First-principles data

formula & space group & case & theory & remark & result & measured \\
\hline
MgYAu$_2$Zn$_2$ & P-3m1, No. 164 & - & r²SCAN & - & formation energy -0.61 eV/atom & - \\
LaSc2Ga4 & Immm & - & r²SCAN & - & volume 21.8 Å³/atom & - \\
SrAu$_2$AgZn$_2$ & P-3m1, No. 164 & - & r²SCAN & - & volume 20.7 Å³/atom & - \\
BaCu2Se2 & Pnma & (001) surface, 5.3 Å film & GGA-PBEsol & - & electron affinity 2.91 eV & - \\
orthorhombic V$_2$O$_5$ & Pmmn, No. 59 & substitutional Al impurity at the vanadium site ($\mathrm{Al_{V}}$), sublattice concentration 1/8 & GW (G0W0 from r²SCAN) & - & theoretical widest gap near the Fermi level 2.270 eV; theoretical gap between filled and empty levels 2.270 eV & undoped V2O5 (orthorhombic layered (Pmmn)): optical gap = 2.3 eV (single crystal, 300 K, transmission EELS) \\
ordered In$_{0.75}$Al$_{0.25}$As & Pm, No. 6 & neutral As-on-Al antisite ($\mathrm{As_{Al}}$) (site 2 of 2), calculated in a cell of 32 atoms & HSE & - & theoretical gap between filled and empty levels 0.000 eV & - \\
MnS$_2$ & Pm, No. 6 & neutral Cu at an interstitial site ($\mathrm{Cu_{i}}$), calculated in a cell of 24 atoms & DFT-LDA & - & density of states within about 0.4 eV of the Fermi level 0.489 states/eV per atom; spin polarisation near the Fermi level 6.88 %; net spin moment of the cell 0.230 μB; largest spin moment on one atom 2.726 μB & - \\
CsLiTeBr$_2$Cl$_4$ & C2, No. 5 & - & GGA-PBEsol & doubtful & hole mass (harmonic mean over directions) 4.365 m_e & - \\
MgY2N & P63/mmc & neutral Mg vacancy, 32-atom cell & HSEsol & - & density of states within about 0.4 eV of the Fermi level 0.708 states/eV per atom & - \\
LiTlPb2O6 & R3 & Sc substituting for Pb (site 2 of 2), 1 in 8 & HSE & - & theoretical widest gap near the Fermi level 0.788 eV; theoretical gap between filled and empty levels 0.364 eV; net spin moment of the cell 1 μB; largest spin moment on one atom 0.223 μB & - \\
CoTeS$_2$ & R-3m, No. 166 & substitutional P impurity at the S site ($\mathrm{P_{S}}$), 12.5% P doping & r²SCAN & - & lattice constant a 3.415 Å; lattice constant c 22.81 Å; mean distance from the doped site to its 3 nearest neighbours 2.228 Å; change in volume per atom 0.154 % & - \\
MgLuAlO4 & R3m & - & GGA-PBEsol & without LO-TO splitting & highest zone-center phonon frequency 741 cm-1 & - \\